## ordered Mg0.625Cd0.375S [P222]
PBEsol results
CBM effective mass: 0.22 m₀

## SbNbO4 [P21/c], started as P-1
r2SCAN results
ρ: 5.504 g/cm^3
⟨dNN⟩: 1.915 Å
length of lattice vector a: 7.618 Å
lattice constant b: 5.383 Å
length of lattice vector c: 8.361 Å
cell angle beta (conventional cell): 101.2 degrees
experimental value: SbNbO4 (stibiocolumbite, Pna21): density = 5.68 g/cm³

## zinc-blende CdS [F-43m]
PBEsol results
computed band gap: 0.89 eV
experimental value: band gap = 2.53 eV (zincblende, 300 K, direct)

## orthorhombic tridymite (SiO2) [C2221], under uniaxial strain of -3% in the [010] direction
PBE results
CBM effective mass: 0.55 m₀
experimental value: SiO2 (amorphous): electron mass = 0.5 m_e (film, tunnelling effective mass, thermally grown thin oxide, Fowler-Nordheim tunnelling)

## ordered Hg0.8Zn0.2S [I-4m2]
Stillinger-Weber (force field) results
C44: 21.62 GPa

## ordered NiSi0.25Ge0.75 [Pm], +2.4% biaxial strain parallel to (010)
CHGNet 0.3.0 (machine-learned potential) results
mean atomic volume: 13.4 Å3/atom

## 3C-SiC [F-43m], under uniaxial strain of +0.75% in the [110] direction
GFN1-xTB (tight binding) results
mh* (harmonic average over directions): 0.724 m₀
strain-induced change in total energy: 0.688 meV per atom
stress along the uniaxial loading direction (positive for tension): 2.608 GPa
experimental value: unstrained SiC (3C, F-43m): hole mass = 0.45 m_e

## In10GaSn [C2]
PBE results
formation energy per atom: 0.02 eV/atom

## cubic SrTiO3
PET-MAD-S 1.6+D3(BJ) (machine-learned potential) results
mean atomic volume: 11.8 Å3/atom
experimental value: volume = 11.91 Å³/atom (diffraction)

## rock-salt ScN [Fm-3m]
PBEsol results
remark: without LO-TO splitting
highest phonon wavenumber at q = 0 (without LO–TO splitting): 304 cm^-1
experimental value: ScN (Fm-3m): highest zone-centre phonon = 340.7 cm⁻¹ (film, spectroscopic ellipsometry)

## Ba2HgIn2O6 [R-3m]
HSE06@PBE results
computed Eg^dir: 1.640 eV

## LaY2AlO6 [Cm]
PBE results
mean atomic volume: 14.1 Å3/atom